At the GGA-PBEsol level, NaRhS2 (P-3m1) shows a heat of formation of -0.82 eV atom⁻¹.

According to HSE06, Cu2 Se3 Si1 (Cc, #9) has a computed minimum direct energy gap of 1.493 eV.

According to LDA, HP1-silicon disulfide (2 GPa) (remark: without LO-TO splitting) has a highest phonon wavenumber at q = 0 (without LO–TO splitting) of 597 1/cm. When SiS2 (bulk chain structure of edge-sharing tetrahedra, Ibam) at ambient pressure is measured, the highest zone-centre phonon is 630 cm⁻¹ (Raman).

According to HSE06, Mg1 Se2 Te2 Zn3 (P3m1, #156) has a cell volume per atom of 27.1 Å³/atom.

At the GGA-PBEsol level, Cs2CaCl2I2 (I4/mmm) (+3% uniaxial strain along [100], other dimensions held) shows a static dielectric constant κ of 7.3.

At the PET-OMat-S (machine-learned potential) level, Cd1 Hg4 Se3 Te2 (Imm2, #44) (ε_biax = +0.8% in the (001) plane) (remark: without LO-TO splitting) shows a highest phonon wavenumber at q = 0 (without LO–TO splitting) of 154 1/cm.

At the GGA-PBEsol level, O1 P1 Sc1 Zn1 (P4/nmm, #129) shows a cell volume per atom of 14.3 Å³/atom.

According to MACE-MPA-0 (machine-learned potential), C2 Mo1 Sc2 (C2/c, #15) has a shear modulus (VRH average) of 84.42 GPa, an E_VRH of 212.6 GPa, a VRH Poisson's ratio of 0.259, a polycrystalline longitudinal elastic wave velocity vl of 7.169 km s⁻¹, a transverse sound velocity vt of the polycrystalline aggregate of 4.088 km s⁻¹ and a Debye temperature from elastic constants of 564.0 K.

According to HSE06, Ba3 Ge2 Se8 Sr1 (Pm, #6) has a computed band-gap energy of 2.49 eV.

At the r²SCAN level, SnPbGe3Si3 (Pm) (+2% biaxial strain in the (001) plane) shows a lowest Γ-point phonon frequency excluding acoustic modes (imaginary reported as negative) of 45.46 1/cm.

At the PET-OMat-S (machine-learned potential) level, Ag1 Au3 Zn4 (R-3m, #166) ([0001], [11-20] shear strain component = +3.38%) shows an E_strain of 0.945 meV atom⁻¹ and a shearing stress (τ) of 0.545 GPa.

According to GGA-PBEsol, Cu5 Ni1 (P4/mmm, #123) has a lowest Γ-point phonon frequency excluding acoustic modes (imaginary reported as negative) of 95.62 1/cm.